{"formula": "hexagonal ZnS (11-20) surface", "case": "film thickness 7.7 Å", "lab value": "bulk ZnS (2H, P63mc): band gap 3.91 eV (2 K, gap at Gamma)", "xc": "HSE06@PBE", "computed smallest direct gap [eV]": 3.758}
{"formula": "lutetium nitride (LuN)", "case": "(001)-oriented slab, ca. 10 Å thick", "xc": "PW91", "electron affinity [eV]": 2.96}
{"formula": "Pt-Sn compound PtSn4", "sg": "Ccce, #68", "case": "(001) facet, film thickness 9.6 Å", "lab value": "PtSn4 (orthorhombic PtSn4, Ccce): work function 4.7 eV (film, (010) face, photoemission secondary electron cut-off)", "xc": "DFT-LDA", "work function [eV]": 4.60}
{"formula": "α-Bi (11-20) surface", "case": "film thickness 11.5 Å", "lab value": "Bi (phase not stated): mean surface energy 0.55 J/m² (523 K, approximate value)", "xc": "SevenNet-0 (machine-learned potential)", "surface energy [J/m²]": 0.24}
{"formula": "SnPtS4", "sg": "C2/m", "case": "sheet, 3 layers", "xc": "HSE06 hybrid DFT", "computed band gap [eV]": 1.74}
{"formula": "ordered Hf0.5Ti0.5O2", "case": "(100)-oriented slab, thickness t ≈ 12 Å (ordered-cell indices), Se substitution at the outermost O sites", "xc": "DFT (PBEsol)", "mean distance to the nearest neighbour [Å]": 1.954, "height between the outermost atoms [Å]": 12.01, "distance from a replaced site to the nearest atom of the rest of the film [Å]": 2.489}
{"formula": "hafnium zirconium titanium oxide (HfZrTi2O8)", "sg": "Imm2, #44", "xc": "MACE-MPA-0 (machine-learned potential)", "remark": "doubtful: the cell and its end members may not have kept one structure", "energy of mixing from ZrTiO4 and HfTiO4 in the I41md structure [meV/atom]": 0.442}
{"formula": "Ti4Al2CN", "sg": "P-3m1", "case": "Si substituting for Al, 1 in 8", "xc": "PET-OMAD-S (machine-learned potential)", "substitution energy [eV]": -0.46}
{"formula": "HfSiO4", "sg": "I41/amd", "lab value": "volume 10.73 Å³/atom (diffraction)", "xc": "DFT (PBEsol)", "volume [Å³ per atom]": 10.9}
{"formula": "corundum-type In2O3 (0001) surface", "case": "film thickness 14.6 Å", "lab value": "In2O3 (Ia-3): ionisation energy 8.15 eV", "xc": "PBEsol+D3(BJ)", "ionization energy [eV]": 6.40}
{"formula": "Cr3AlO4Cl4", "sg": "Amm2", "case": "sheet, 1 layer", "xc": "rev-vdW-DF2", "mean distance to the nearest neighbour [Å]": 2.073, "height between the outermost atoms [Å]": 5.067, "lattice constant a [Å]": 3.813, "lattice constant b [Å]": 6.344}
{"formula": "Ga3InTeSe3", "sg": "P3m1, #156", "case": "antimony incorporated on the selenium sublattice (site 2 of 3), 1 out of 12", "xc": "r²SCAN+D3(BJ)", "remark": "doubtful: the moment doesn't fit the electron count, so bands are partly filled on this k-mesh", "net spin moment of the cell [μB]": 0.779, "largest spin moment on one atom [μB]": 0.212}